We ran DFT (r2SCAN) on Zr₆Rh₇Ga₁₆ (space group Fm3̄m, No. 225) and found that its computed band gap is 0.00 eV.
We ran hybrid DFT (HSE06) on MgMoN2 (space group P63/mmc) and found that its computed band gap is 1.24 eV.
We ran hybrid DFT (HSE06) on Ca₃RuO₆ (space group P2₁/c, No. 14) and found that its computed band gap is 0.93 eV.
We ran HSE06 with spin-orbit coupling on In₂GeSe (space group I4̄2d, No. 122) and found that its computed band gap is 0.32 eV.
We ran hybrid DFT (HSE06) on YMn2O5 (space group Pbam) and found that its computed band gap is 3.18 eV. When it is measured, the optical gap is 1.21 eV.
When Y2SeS2 (space group Pnma) is calculated with hybrid DFT (HSE06), the computed band gap is 1.45 eV.
We ran hybrid DFT (HSE06) on TiNb₃O₆ (space group R3̄, No. 148) and found that its computed band gap is 1.36 eV.
We ran hybrid DFT (HSE06) on Cu5O2(AsO4)2 (space group P-1) and found that its computed band gap is 3.08 eV.
We ran hybrid DFT (HSE06) on LiCaBi (space group Pnma, No. 62) and found that its computed band gap is 1.10 eV.
We ran hybrid DFT (HSE06) on Cu₂ZnSiTeSe₃ (space group P1, No. 1) and found that its computed band gap is 1.76 eV.
When Ca₃Al₃N₅ (space group P1̄, No. 2) is calculated with DD-RSH-CAM, the computed band gap is 4.37 eV.
When Co2Al (space group P4/mmm) is calculated with DFT (r2SCAN), the computed band gap is 0.00 eV.
We ran DD-r2SCANH with spin-orbit coupling on defect chalcopyrite CdIn₂Te₄ and found that its computed band gap is 1.65 eV. In experiments on it, the band gap is 1.26 eV.
When KAg₉Zn₂ (space group I4₁/amd, No. 141) is calculated with hybrid DFT (HSE06), the computed band gap is 0.00 eV.
When ZnZrN₂ (space group I4₁/amd, No. 141) is calculated with hybrid DFT (HSE06), the computed band gap is 1.79 eV.
When Mg₃P₂ (space group P3̄m1, No. 164) is calculated with hybrid DFT (HSE06), the computed band gap is 1.86 eV. In the lab, Mg3P2 (Ia-3) shows a band gap of 1.6 eV (approximate value).
When Mg₂Al₂Te₂Se₃ (space group P3̄m1, No. 164) is calculated with hybrid DFT (HSE06), the computed band gap is 2.64 eV.
We ran hybrid DFT (HSE06) on hexagonal InGaO₃ and found that its computed band gap is 3.34 eV. In the lab, InGaO3 (β-Ga2O3 type, C2/m) shows a band gap of 3.3 eV (approximate).
When breyite (CaSiO₃) (space group P1̄, No. 2) is calculated with hybrid DFT (HSE06), the computed band gap is 6.65 eV.
We ran hybrid DFT (HSE06) on HgCd₄Te₅ (space group R3m, No. 160) and found that its computed band gap is 1.03 eV. Experiment gives HgCd4Te5 (alloy, F-43m) a band gap of 1.05 eV (300 K, optical transmission).
When K₂MgH₄ (space group I4/mmm, No. 139) is calculated with hybrid DFT (HSE06), the computed band gap is 4.51 eV.
When AgTaF₆ (space group R3̄, No. 148) is calculated with hybrid DFT (HSE06), the computed band gap is 5.32 eV.
We ran G0W0 with spin-orbit coupling on chalcopyrite AgInTe₂ and found that its computed band gap is 0.83 eV. As measured, AgInTe2 (I-42d) has a band gap of 1.03 eV.
We ran hybrid DFT (HSE06) on beta-Ca₃N₂ and found that its computed band gap is 1.74 eV. Measurements on Ca3N2 (α, anti-bixbyite, Ia-3) find a band gap of 1.55 eV.